Simulation summary

Task: estimate the HSE06 result for germanium dioxide (GeO2) (#33).
Answer: volume per atom 16 Å³/atom
In experiments on GeO2 (P42/mnm), the volume is 9.23 Å³/atom (diffraction).

Q: What does LDA give for O4 Sb1 Y1 (#65)?
A: The volume per atom is 13 Å³/atom.

Task: estimate the HSE03 result for Hf3 Si2 (#127) (-1% biaxial strain in the (110) plane).
Answer: volume per atom 18 Å³/atom

Q: What does HSE03 give for Al1 Ga1 La6 Tl4 (#12)?
A: The volume per atom is 30 Å³/atom.

Task: estimate the r²SCAN result for Au2 Ba2 Ge4 Sb1 Sn1 (#38).
Answer: volume per atom 25 Å³/atom

Task: estimate the LDA result for Mg3 Se4 Zn1 (#215).
Answer: volume per atom 24 Å³/atom

Task: estimate the vdW-DF3-opt2 result for CuPt-ordered GaAlAs2 (R3m) (at 1.5 GPa).
Answer: volume per atom 23 Å³/atom

Task: estimate the Tersoff (force field) result for lonsdaleite silicon.
Answer: volume per atom 20 Å³/atom
Experiment gives Si (Fd-3m) a volume of 20.02 Å³/atom (298 K, diffraction).

Task: estimate the CHGNet 0.3.0 (machine-learned potential) result for L12 TiPd3 (-3% uniaxial strain along [111]).
Answer: volume per atom 15 Å³/atom
Experiment gives unstrained TiPd3 (Pm-3m) a volume of 13.94 Å³/atom (diffraction).

Q: What does r²SCAN give for Mo3Co (Cmmm)?
A: The volume per atom is 14 Å³/atom.

Q: What does SevenNet-0 (machine-learned potential) give for Ca2AlC4 (I4/mmm)?
A: The volume per atom is 15 Å³/atom.

Q: What does MS-PBEl give for Zn1 Zr5 (#123)?
A: The volume per atom is 22 Å³/atom.

Q: What does r²SCAN give for Mg1 O2 Zn1 (#21)?
A: The volume per atom is 12 Å³/atom.

Task: estimate the MACE-MPA-0 (machine-learned potential) result for Cl2 Cs1 (#139) (-1.5% uniaxial strain along [100]).
Answer: volume per atom 42 Å³/atom

Q: What does HSEsol give for Ni1 P4 Rh3 Ru4 (#215)?
A: The volume per atom is 13 Å³/atom.

Q: What does MACE-MPA-0 (machine-learned potential) give for zirconium disilicide (ZrSi2) (#63)?
A: The volume per atom is 17 Å³/atom.
Experimentally, ZrSi2 (Cmcm) has a volume of 16.79 Å³/atom (diffraction).